DFT results

Task: estimate the SevenNet-0 (machine-learned potential) result for rhombohedral KO₃Br [R3m].
Answer: average volume per atom 18.5 Å³/atom
Experiment gives KO3Br (R3m) a volume of 16.95 Å³/atom (diffraction).

Q: What does DFT-PBEsol give for Tl3VS4 [I-43m]?
A: The average volume per atom is 25.6 Å³/atom.
As measured, it has a volume of 26.41 Å³/atom (diffraction).

Q: What does MACE-MPA-0 (machine-learned potential) give for rhombohedral RbKSn₈P₆O₂₄ [R3]?
A: The bulk modulus K is 15 GPa.

Q: What does CHGNet 0.3.0 (machine-learned potential) give for the (111) surface of W [Im-3m] (4.6 Å film)?
A: The γ_surf is 3.00 J/m².
In the lab, W (Im-3m) shows a mean surface energy of 2.9 J/m².

Task: estimate the DFT-PBEsol result for a pyrite CoS₂(001) slab (5.4 Å thick film).
Answer: CBM depth below vacuum 4.77 eV

Q: What does DFT (LDA) give for P substituting for Te (site 4 of 8) in VMo3Te8 [Pm] (1 in 16) (remark: doubtful: it includes the strain energy of another functional's geometry)?
A: The energy of substitution is 0.34 eV.

Q: What does HSE06@PBE give for a 2D slab of ε-GaSe (layer count 4)?
A: The calculated direct gap E_g,dir is 1.780 eV.
In the lab, bulk GaSe (ε, P-6m2) shows a smallest direct gap of 2.03 eV (single crystal, 300 K, from excitonic lineshape fit to absorption edge, E perpendicular to c, optical absorption).

Q: What does SCAN give for a neutral V_Ti center in orthorhombic ScTiN₂ [Pmmn] (32-atom supercell)?
A: The density of states within about 0.4 eV of the Fermi energy is 0.191 states/eV per atom.

Task: estimate the DFT-PBE result for a cubic LiI(110) slab [Fm-3m] (12.8 Å thick film).
Answer: calculated E_g 3.78 eV
Experiment gives bulk LiI (rock salt, Fm-3m) a band gap of 6.1 eV (mostly low-temperature values).

Q: What does HSE06@PBE give for the (001) surface of monoclinic HfO2 [P21/c] (5.2 Å film)?
A: The CBM depth below vacuum is 2.25 eV.
As measured, HfO2 (phase not stated) has an electron affinity of 2.5 eV.

Q: What does Stillinger-Weber (force field) give for trigonal Hg₂SSe [P3m1]?
A: The average volume per atom is 26.6 Å³/atom.

Q: What does DFT-r2SCAN give for an orthorhombic PdNiGe(100) slab [Pmn2₁] (7.8 Å thick film)?
A: The WF is 4.85 eV.